DFT results

* TiWRuPt in P4mm, tetragonal: r²SCAN D(E) averaged from about 0.2 eV below to about 0.2 eV above EF 0.731 states/eV per atom, average band velocity magnitude at EF 3.594 10⁵ m/s
* Ca2RuO4 (dicalcium ruthenate) in I4/mmm, tetragonal: GGA-PBE (remark: doubtful) largest on-site spin moment 0.191 Bohr magnetons; vs experiment: Ca2RuO4 (S-Pbca (insulating)): ordered moment 1.3 μB (for Ru, neutron powder diffraction)
* MnNb2O6 (manganese niobate) in P4_2/mnm, tetragonal, under uniaxial strain of -0.8% in the [110] direction: CHGNet 0.3.0 (machine-learned potential) atomic volume 12.3 Å3/atom; vs experiment: unstrained MnNb2O6 (Pbcn): volume 11.73 Å³/atom (diffraction)
* K2BrI in P4/mmm: PET-OMAD-S (machine-learned potential) lowest Γ-point phonon frequency excluding acoustic modes (imaginary reported as negative) 32.56 cm^-1
* Mn3GaN (manganese gallium nitride) in Pm-3m, cubic: GGA-PBEsol atomic volume 10.3 Å3/atom; vs experiment: volume 11.85 Å³/atom (diffraction)
* PdSeS in Pca2_1, orthorhombic, biaxially strained by +1% in the (001) plane: rev-vdW-DF2 distance from selenium to the furthest atom in its first coordination sphere 2.490 Å, strain component in the direction normal to (001) -2.447 %
* Y2Sc2InN5 in C2/m, monoclinic: GGA-PBEsol calculated band gap Eg 0.69 eV
* WV2S6, 2D sheet, same cell size and shape as WMo2S6: LDA electron work function 6.12 eV
* rock salt ytterbium monoselenide in Fm-3m, cubic, +3% biaxial strain in (001), no Poisson relaxation: GGA-PBEsol (remark: without LO-TO splitting) ω_max(Γ) 142 cm^-1
* pyrochlore Lu2Zr2O7: GGA-PBEsol (remark: without LO-TO splitting) ω_max(Γ) 780 cm^-1
* InGa2B2N5 in I-4m2: PET-MAD-S 1.6 (machine-learned potential) atomic volume 9.6 Å3/atom
* TaNbRu2 in P4/mmm: GGA-PBEsol (remark: without LO-TO splitting) ω_max(Γ) 204 cm^-1
* PbSe (lead(II) selenide), 2D sheet: GGA-PBEsol average two-dimensional elastic modulus E2D 53.22 N/m
* Li3CuF6 in R-3, rhombohedral: SevenNet-0 (machine-learned potential) E_form -2.31 eV/atom
* CrTiNbN3 in P-3m1, +2.4% uniaxial strain along [0001]: RPBE calculated band gap Eg 0.00 eV
* tolbachite (cupric chloride): GGA-PBEsol largest on-site spin moment 0.493 Bohr magnetons; vs experiment: ordered moment 0.5 μB (monoclinic layered, for Cu, 2 K, neutron powder diffraction)
* GeSi2O6 in C222, +3% uniaxial strain along [001]: GGA-PBEsol cell length a 5.087 Å, lattice constant b 8.913 Å, unit-cell parameter c 5.839 Å, density 2.820 g/cm^3, avg. NN distance rNN 1.633 Å, minimum first-shell distance around O 1.617 Å
* Cr2FeCoO6 in R3, +1% biaxial strain in the (11-20) plane: SevenNet-0 (machine-learned potential) total energy per atom referenced to zero strain 1.293 meV atom⁻¹, mean in-plane stress (negative in compression) 1.971 GPa
* Ga3PAs2 in P3m1, trigonal, P3m1 configuration, 17% heteroatomic pairs: GGA-PBEsol calculated direct band gap 0.584 eV
* α-lithium metaaluminate, biaxially strained by +1% in the (0001) plane: rigid-ion Morse (force field) total energy per atom referenced to zero strain 2.530 meV atom⁻¹, mean in-plane stress (negative in compression) 5.016 GPa
* V3Hf2Ta3C8 in Pm, monoclinic, biaxially strained by +1% in the (100) plane: GGA-PBE D(E) averaged from about 0.4 eV below to about 0.4 eV above EF 0.466 states/eV per atom, total energy per atom referenced to zero strain 3.992 meV atom⁻¹, mean in-plane stress (negative in compression) 5.982 GPa
* WMo2Si6 in C222, -4.5% uniaxial strain along [010], other dimensions held: GGA-PBEsol (remark: without LO-TO splitting) ω_max(Γ) 465 cm^-1
* Li4Pd3AuPb4 in C222, orthorhombic: GGA-PBEsol density 9.330 g/cm^3, avg. NN distance rNN 2.790 Å, cell length a 9.129 Å, lattice constant b 9.544 Å, unit-cell parameter c 5.609 Å, average distance from the Li site to its 15 nearest neighbors 3.270 Å
* RhNi in R-3m, rhombohedral: LDA D(E) averaged from about 0.2 eV below to about 0.2 eV above EF 1.989 states/eV per atom, average band velocity magnitude at EF 2.939 10⁵ m/s, spin polarization around the Fermi energy -5.44 %, largest on-site spin moment 0.134 Bohr magnetons